First-principles data

Crystal, Symmetry, System, Theory, Remark, Average volume per atom [Å³/atom], observed
Heusler MnFe2Si, -, -, MACE-MPA-0 (machine-learned potential), -, 10.9, volume 10.92 Å³/atom (diffraction)
vacancy-ordered double perovskite Cs2HfCl6, -, -, r2SCAN, -, 31.9, -
Rb2TaNbO6, Pmm2, at 10 GPa, CHGNet 0.3.0 (machine-learned potential), doubtful, 12.9, -
Cd2Zn2S3Se, P3m1, -, MACE-MPA-0 (machine-learned potential), -, 24.1, -
Al2PAs, R3m, +1.5% strain applied along the [11-20] axis, PBE, -, 22.3, -
B27-TiB, -, +1% (001) biaxial strain, PBEsol, -, 10.6, unstrained TiB (Pnma): volume 10.67 Å³/atom (diffraction)
SrPbHfTiO6, I-4, -, MACE-MPA-0 (machine-learned potential), -, 13.2, -
MoAl12, Im-3, -3% strain applied along the [111] axis, PBEsol, -, 16.2, -
SrSn3, Pm-3m, -, PBEsol, -, 27.4, -
SiGe5P8, Pm, -, r2SCAN, -, 22.7, -
Li2InSi, P63/mmc, 2 GPa, MACE-MPA-0 (machine-learned potential), -, 19.0, -
Zn2SeTe, R3m, +1.5% (0001) biaxial strain, Stillinger-Weber (force field), -, 26.1, -
BaCuF4, Cmc21, -, PET-OMAD-S (machine-learned potential), -, 14.1, volume 14.46 Å³/atom (diffraction)
LaIr3, R-3m, 12 GPa, PBEsol, -, 17.2, -
Ge2Ga2Te5, P-3m1, -, r2SCAN+rVV10, -, 26.8, -
Ta2NbSi6, C222, +0.8% (100) biaxial strain, PBE, -, 14.9, -
fluorite-type LuH2, -, -, PBEsol, -, 10.1, volume 10.62 Å³/atom (diffraction)
ZrNBr, Cmmm, 6 GPa, PET-OMat-S (machine-learned potential), -, 18.5, ZrNBr (Pmmn) at ambient pressure: volume 21.37 Å³/atom (diffraction)
HfTa2C3, I4/mmm, -, PET-MAD-S 1.6 (machine-learned potential), -, 11.5, -
CoF2, P42/mnm, -, PBE, -, 12.1, volume 11.68 Å³/atom (diffraction)
CuCrTe2, P-3m1, -, PBEsol, -, 20.6, -
21R-SiC, R3m, -, PET-OMat-S (machine-learned potential), -, 10.5, SiC (P3m1): volume 10.34 Å³/atom (diffraction)
SnSi4Ge5, Cm, -0.75% strain applied along the [010] axis, GFN1-xTB (tight binding), -, 23.8, -
SnPbSeTe, P21/m, -1.2% (100) biaxial strain, LDA, -, 28.2, -